Q: What does DFT-PBEsol give for the (100) face of GaSn2CuO4 (C2/m, no. 12) (16.9 Å film)?
A: The ionization potential (IP) is 4.46 eV.

Q: What does DFT-PBEsol give for a neutral Zn-on-Cd antisite defect (next to 3 S and 1 Se) in ZnCd5S4Se2 (Pmm2, no. 25) (24-atom cell, from the pure elements)?
A: The formation energy is -0.22 eV.

In experiments on Ti3Al (P63/mmc), the volume is 16.72 Å³/atom (300 K, diffraction).
Task: estimate the PET-MAD-S 1.6 (machine-learned potential) result for Ti3Al (P63/mmc).
Answer: cell volume per atom 16.7 Å3/atom

Task: estimate the DFT-PBEsol result for Ni3Co2RuTa2 (Amm2, no. 38).
Answer: cell volume per atom 12.2 Å3/atom

Q: What does DFT-PBEsol give for a neutral O-site vacancy (site 3 of 3) in LuYLa2O6 (P2_1/c, no. 14) (40-atom cell)?
A: The calculated maximum gap around the Fermi energy is 2.825 eV and the calculated energy of the lowest unoccupied state relative to the highest occupied state is 1.046 eV.

Q: What does MACE-MPA-0 (machine-learned potential) give for Mo4VTi7Zr4 (I4/mmm, no. 139) (middle pair) (remark: doubtful)?
A: The energy change ΔE on forming the pair from isolated defects is 0.016 eV.

Task: estimate the DFT (LDA) result for the (100) face of Zn2Rh5Ti (I4/mmm, no. 139) (7.8 Å film) (remark: doubtful: it includes the strain energy of another functional's geometry).
Answer: surface energy σ 2.73 J m-2

Q: What does r2SCAN+SOC give for Hf3Ti2N5 (I4/mmm)?
A: The calculated VBM–CBM gap is 0.00 eV.

Q: What does PET-OMat-S (machine-learned potential) give for the (100) surface of Ni5Zn2As (I4/mmm) (3.6 Å film)?
A: The surface energy σ is 1.54 J m-2.

Task: estimate the DFT-r2SCAN result for Ti13Ni2 (P-1).
Answer: calculated VBM–CBM gap 0.00 eV

Q: What does rev-vdW-DF2 give for Bi5SbTe8S (Cm, no. 8)?
A: The cell volume per atom is 33.7 Å3/atom.

Q: What does DFT (LDA) give for a substitutional Sn impurity at the Sb site in Sb2Te3 (antimony(III) telluride) (Fdd2, no. 43) (1 in 12) (remark: doubtful: it includes the strain energy of another functional's geometry)?
A: The substitutional energy is -0.05 eV.

Task: estimate the DFT-HSE06 result for TiZrGe2O8 (Cm, no. 8).
Answer: calculated maximum gap around the Fermi energy 4.695 eV and calculated energy of the lowest unoccupied state relative to the highest occupied state 4.695 eV

Q: What does HSE06+D3 give for a sheet of IrPS3Se (C2/m) (1 layer)?
A: The ionization potential (IP) is 6.41 eV.

Task: estimate the HSE06+D3(BJ) result for a substitutional Ir impurity at the Se site (site 1 of 2) in γ-indium monoselenide (25% Ir).
Answer: calculated energy of the lowest unoccupied state relative to the highest occupied state 0.000 eV

Q: What does DFT (LDA) give for a neutral As-site vacancy (site 1 of 2) in K2As3 (Fmmm, no. 69) (30-atom cell, K-rich) (remark: doubtful: it includes the strain energy of another functional's geometry)?
A: The formation energy is 0.45 eV.